DFT results

formula; space group; case; expt.; theory; remark; result
3R-tungsten(IV) sulfide; R3m; ultrathin sheet, 2 layers; WS2 (R3m): ionisation energy = 5.74 eV (film, 1 layer); PBE+D3(BJ); doubtful; ionization potential 5.2 eV
Si8C5Ge3; P-4; -; -; DFT (PBEsol); -; "lattice constant a 4.824 Å; lattice constant c 9.430 Å"
LuIn3; Pm-3m; (111) surface, 7.8 Å film; -; DFT (PBE); doubtful; density of states within about 0.2 eV of the Fermi level 0.569 states/eV per atom
In2Ga3As3Sb2; Cm; -; -; MACE-MPA-0 (machine-learned potential); -; bulk modulus 50 GPa
rhombohedral diantimony triselenide; -; ultrathin sheet, 3 layers; Sb2Se3 (orthorhombic, Pbnm setting, Pnma): ionisation energy = 5.13 eV ((100) face, XPS valence band edge and secondary electron cut-off); HSE06 hybrid DFT; -; ionization potential 5.2 eV
NaLi7F8; Fm-3m; -; -; PBE+D3(BJ); doubtful: it includes the strain energy of another functional's geometry; energy of mixing from LiF and NaF in the Fm-3m structure 30.26 meV/atom
tetragonal hafnium(IV) oxide; -; substitutional silicon impurity at the hafnium site, under +3% of biaxial strain in the (001) plane, 25% Si; undoped HfO2 (monoclinic, P21/c): band gap = 5.7 eV; PBE0@PBE; -; "theoretical widest gap near the Fermi level 6.440 eV; theoretical gap between filled and empty levels 6.440 eV"
TiZrCN; P4/mmm; (110) surface, 6.7 Å film; -; DFT (PBEsol); -; surface energy 1.4 J/m2
Mn2PAs; Pmc21; (010) surface plane, 17.7 Å film; -; DFT (PBEsol); -; surface energy 2.2 J/m2
SnGeS3; P21/c; ultrathin sheet, 1 layer; -; rev-vdW-DF2; -; "mean distance to the nearest neighbour 2.314 Å; height between the outermost atoms 7.407 Å; lattice constant a 6.838 Å; lattice constant b 10.21 Å"
MoGeSi; Cmcm; -; -; WC; doubtful; density of states within about 0.2 eV of the Fermi level 0.144 states/eV per atom
rock-salt hafnium(IV) carbide; -; substitutional oxygen impurity at the carbon site, 1 in 16; -; DFT (PBE); -; substitution energy -4.1 eV
rock-salt BaSe; Fm-3m; neutral Se vacancy, 32-atom cell; -; PBE+D3(BJ); doubtful: the moment doesn't fit the electron count, so bands are partly filled on this k-mesh; "net spin moment of the cell 0.750 μB; largest spin moment on one atom 0.140 μB"
MgSiSb2; Pna21; (010) surface plane, 13.5 Å film; -; DFT (PBE); -; electron affinity 4.1 eV
orthorhombic nickel monogermanide; Pnma; (010) surface plane, 3.5 Å film; -; DFT (PBEsol); -; work function 4.9 eV
tin(II) oxide; -; ultrathin sheet; -; DFT (PBEsol); -; electron affinity 3.0 eV
Zr2Pt2GeSi; R3m; (11-20) surface plane, 8.7 Å film; -; HSE06@PBE; doubtful: the step to a band edge, which was taken from another method's bands, may not hold here; theoretical band gap 0.2 eV
zinc-blende SiGe; F-43m; (110) surface plane, 3.9 Å film, hydrogen-capped; -; DFT (PBEsol); -; electron affinity 2.9 eV
Ru5Ir; P-6m2; -; -; r2SCAN meta-GGA; -; density of states within about 0.4 eV of the Fermi level 0.811 states/eV per atom
titanium disulphide; P-3m1; ultrathin sheet, 5 layers; -; r2SCAN meta-GGA; -; work function 5.9 eV
stannous sulfide; Pnma; (110) surface plane, 5.6 Å film; bulk SnS (orthorhombic layered, Pnma): smallest direct gap = 1.33 eV (single crystal, 300 K, spectroscopic ellipsometry); HSE06@PBE; -; theoretical smallest direct gap 1.553 eV
Ge2TiSiN4O2; P1; -; -; SevenNet-0 (machine-learned potential); -; "shear modulus (Hill average) 49.17 GPa; Young's modulus (Hill average) 124.5 GPa; highest zone-centre vibration of the computed cell 920.8 cm⁻¹; energy of mixing from GeSiN2O and GeTiN2O in the P21 structure 20.21 meV/atom"
CsCl-type caesium iodide; Pm-3m; neutral cesium vacancy, 32-atom cell; undoped CsI (Pm-3m): band gap = 6.2 eV; DFT (PBE); -; "theoretical widest gap near the Fermi level 3.724 eV; theoretical gap between filled and empty levels 0.000 eV"
tantalum(III) nitride; I41md; -; TaN (ε, hexagonal B35): band gap = 0 eV (a metal, no gap); GW (G₀W₀@PBE); -; theoretical band gap 0.8 eV
gallium monoselenide; -; neutral gallium vacancy in a sheet, 64-atom cell, Ga-rich; -; DFT-LDA; doubtful: it includes the strain energy of another functional's geometry; formation energy 2.7 eV
orthorhombic platinum monosilicide; Pnma; (100) surface plane, 13.9 Å film; PtSi (Pnma): work function = 4.97 eV; DFT (PBEsol); -; work function 5.1 eV
MgZnAl4O8; F-43m; -; -; rigid-ion Morse (force field); -; volume 9 Å³/atom
dicobalt boride; I4/mcm; (101) surface plane, 4.8 Å film; -; DFT (PBEsol); -; surface energy 3.1 J/m2
FeCo2Pt3; C2/m; (010) surface plane, 5.7 Å film; -; WC; -; magnetic moment 1.4 μB/atom
cubic barium zirconium oxide; -; neutral zirconium antisite on the barium site, 40-atom cell; -; DFT (PBE); doubtful; "net spin moment of the cell 0.221 μB; largest spin moment on one atom 0.130 μB"
GeSi4C; P3m1; neutral silicon vacancy (next to 1 Ge and 3 Si), 24-atom cell; -; DFT (PBEsol); -; "mean outward shift of the defect site's first shell of neighbours -0.421 Å; largest shift of a host atom 0.440 Å"
CaNi2P2; I4/mmm; (100) surface plane, 3.9 Å film; -; DFT (PBEsol); -; work function 3.7 eV